{"formula": "Ra3Sn2O7", "sg": "I4/mmm", "xc": "hybrid DFT (HSE06)", "calculated smallest direct gap [eV]": 3.32}
{"formula": "thallium indium sulfide-III", "xc": "hybrid DFT (HSE06)", "calculated smallest direct gap [eV]": 1.98, "calculated band gap with SOC [eV]": 0.83, "expt.": "TlInS2 (layered, C2/c): band gap = 2.28 eV (fundamental absorption edge); TlInS2 (monoclinic layered, C2/c): smallest direct gap = 2.28 eV (300 K, optical measurements)"}
{"formula": "strontium vanadium oxide (SrV4O9)", "sg": "P4/n", "xc": "hybrid DFT (HSE06)", "calculated smallest direct gap [eV]": 4.02, "density [g/cc]": 3.80, "formation energy with respect to competing phases [meV atom⁻¹]": 0}
{"formula": "BaSrLa4Be2O10", "sg": "P21", "xc": "hybrid DFT (HSE06)", "calculated smallest direct gap [eV]": 5.29}
{"formula": "scandium indium sulfide (ScInS3)", "sg": "Cmc21", "xc": "HSE06+D3", "calculated smallest direct gap [eV]": 2.75, "calculated band gap with SOC [eV]": 2.60, "density [g/cc]": 3.80, "formation energy with respect to competing phases [meV atom⁻¹]": 50}
{"formula": "GeCl", "sg": "R-3m", "xc": "hybrid DFT (HSE06)", "calculated smallest direct gap [eV]": 1.00, "calculated band gap with SOC [eV]": 0.91}
{"formula": "lead yttrium titanium oxide (PbY4Ti3O14)", "sg": "R-3m", "xc": "hybrid DFT (HSE06)", "calculated smallest direct gap [eV]": 4.22}
{"formula": "silver palladium fluoride (Ag2PdF4)", "sg": "I4/mmm", "xc": "hybrid DFT (HSE06)", "calculated smallest direct gap [eV]": 3.64}
{"formula": "Cs3PO4", "sg": "Pnma", "xc": "hybrid DFT (HSE06)", "calculated smallest direct gap [eV]": 5.19}
{"formula": "Zn2Si2As3P", "sg": "C2", "xc": "hybrid DFT (HSE06)", "calculated smallest direct gap [eV]": 1.80, "calculated band gap with SOC [eV]": 1.75, "density [g/cc]": 4.38, "formation energy with respect to competing phases [meV atom⁻¹]": 4}
{"formula": "LiTmSiO4", "sg": "Pnma", "xc": "DFT (r2SCAN)", "remark": "4f levels left out", "calculated smallest direct gap [eV]": 5.65, "calculated band gap with SOC [eV]": 5.59}
{"formula": "lead zirconium oxide (PbZrO4)", "sg": "P21212", "xc": "hybrid DFT (HSE06)", "calculated smallest direct gap [eV]": 2.78, "calculated band gap with SOC [eV]": 2.68}
{"formula": "Ta9VO25", "sg": "I-4", "xc": "hybrid DFT (HSE06)", "calculated smallest direct gap [eV]": 4.18, "calculated band gap with SOC [eV]": 4.06}
{"formula": "RbGe3NbO9", "sg": "P-6c2", "xc": "hybrid DFT (HSE06)", "calculated smallest direct gap [eV]": 5.26, "calculated band gap with SOC [eV]": 5.17, "density [g/cc]": 4.03, "formation energy with respect to competing phases [meV atom⁻¹]": -17}
{"formula": "NdFeO3", "sg": "Pnma", "xc": "hybrid DFT (HSE06)", "remark": "4f levels left out", "calculated smallest direct gap [eV]": 3.63, "expt.": "optical gap = 2.06 eV (orthorhombic)"}
{"formula": "silver gold scandium oxide (AgAuSc2O4)", "sg": "P-3m1", "xc": "DFT (r2SCAN)", "calculated smallest direct gap [eV]": 2.31}